Computed values

## As3 Li1 Si2 [Cmc2₁, No. 36]
DFT (LDA) results
modulus of rigidity (G): 28 GPa
Young's modulus E: 73 GPa

## Cs1 Hg1 Sb1 Te3 [P2₁/c, No. 14]
DFT-r2SCAN results
volume per atom: 40 Å3/atom

## Hg1 Se2 [P3₁21, No. 152], temperature: 300
Boltzmann equation in r2SCAN+rVV10 results
directionally averaged lattice thermal conductivity κL at 300 K from the r2SCAN phonon BTE: 0.88 W/mK
minimum over directions of the lattice thermal conductivity κl at 300 K from r2SCAN Boltzmann transport: 0.75 W/mK
max-to-min anisotropy ratio of the phonon thermal conductivity at 300 K from r²SCAN BTE calculations: 1.56
⟨Γ/ω⟩ (phonon BTE, r2SCAN, 300 K): 2.98 %
fractional contribution of intermode tunnelling to κph at T = 300 K from the phonon Boltzmann equation in r2SCAN: 8.51 %

## (112)-oriented Bi1 Nd2 surface [I4/mmm, No. 139]
r2SCAN+rVV10 results
work function Φ: 3.3 eV

## Mg4 Mn1 O5 [R3̄m, No. 166]
r2SCAN+U results
maximum magnetic moment on an individual atom: 4.21 μ_B
saturation magnetization: 0.00 T
energy of the lowest non-ferromagnetic order relative to the ferromagnetic state: -78 meV per magnetic atom

## Zr2TaNb6Pb [P4/nmm]
DFT-r2SCAN results
formation energy from the elements: 0.0 eV atom⁻¹

## (331)-oriented Hf1 Pt1 Zn2 surface [Fm3̄m, No. 225]
DFT-r2SCAN results
remark: perhaps lowered by a distortion
surface energy γ: 1.3 J m⁻²

## As2 Ge1 Zn1 [P4̄m2, No. 115]
DFT-HSE06 results
theoretical band gap: 0.2 eV
measured: As2 Ge1 Zn1 (I-42d): band gap = 1.15 eV

## As4 Cd2 Si1 Sn1 [I4̄, No. 82]
DFT-HSE06 results
theoretical band gap: 0.9 eV

## Se6 Si2 Sn1 Zr1 [C2, No. 5]
G₀W₀@r2SCAN, with spin-orbit coupling where it matters, averaged at 300 K, over all directions results
direction-averaged hole mass from G0W0: 0.79 m_e

## Mg1 Ni1 O2 [R3̄m, No. 166], temperature: 300
r2SCAN+U results
Γ_4ph/Γ_total of heat-carrying phonons at 300 K (r2SCAN+U, BTE): 6.0 %
r2SCAN+U BTE phonon MFP at 50% thermal conductivity accumulation at 300 K: 44.3 nm

## ScWB4 [Cmmm]
DFT-r2SCAN results
formation energy from the elements: -0.6 eV atom⁻¹

## Ca1 K1 O4 V1 [P2₁/c, No. 14]
DFT-HSE06 results
volume per atom: 22 Å3/atom

## Ca3VO4 [I4/mmm], temperature: 300
Boltzmann equation in r2SCAN+U results
mean fractional phonon linewidth ⟨Γ/ω⟩ at T = 300 K from r²SCAN+U: 1.5 %
coherence fraction κC/κL at 300 K (r2SCAN+U, BTE): 2.25 %

## Nb3V3Si2 [R32]
DFT-r2SCAN results
D_calc: 6.85 g/cc
cohesive energy: 5.74 eV atom⁻¹
electronic DOS g(EF): 0.853 per eV per atom

## Cu1 Fe1 Li1 S4 Sn1 [I4̄, No. 82]
DFT-r2SCAN results
D_calc: 3.78 g/cc
decomposition energy (negative if stable): 24 meV per atom
cohesive energy: 3.85 eV atom⁻¹

## O3 Tl2 V1 [P2₁/m, No. 11]
r2SCAN+U results
remark: the magnetic order is undecided
maximum magnetic moment on an individual atom: 0.76 μ_B
saturation magnetization: 0.10 T
energy of the lowest non-ferromagnetic order relative to the ferromagnetic state: 0.0 meV per magnetic atom

## As2 Ba2 Cl1 La1 [P3̄m1, No. 164]
DFT-PBEsol results
net magnetization: 0.0 μ_B/atom

## (212)-oriented Al1 Ga2 Li1 surface [P4/mmm, No. 123]
DFT-r2SCAN results
surface energy γ: 0.8 J m⁻²

## O8 Pt1 Ti3 [P4̄2₁m, No. 113]
r2SCAN+U results
modulus of rigidity (G): 66 GPa
Young's modulus E: 175 GPa

## Sr3Fe2Si3O12 [Ia-3d]
r2SCAN+U results
net magnetization: 0.0 μ_B/atom

## Mg2NbB6 [P6/mmm]
DFT-r2SCAN results
D_calc: 4.09 g/cc
decomposition energy (negative if stable): -12 meV per atom
cohesive energy: 5.64 eV atom⁻¹
electronic DOS g(EF): 0.16 per eV per atom

## CaCdSeS [R3m]
HSE06+D3 results
formation energy from the elements: -1.5 eV atom⁻¹

## BaSnV2O7 [Pc]
r2SCAN+rVV10 results
net magnetization: 0.0 μ_B/atom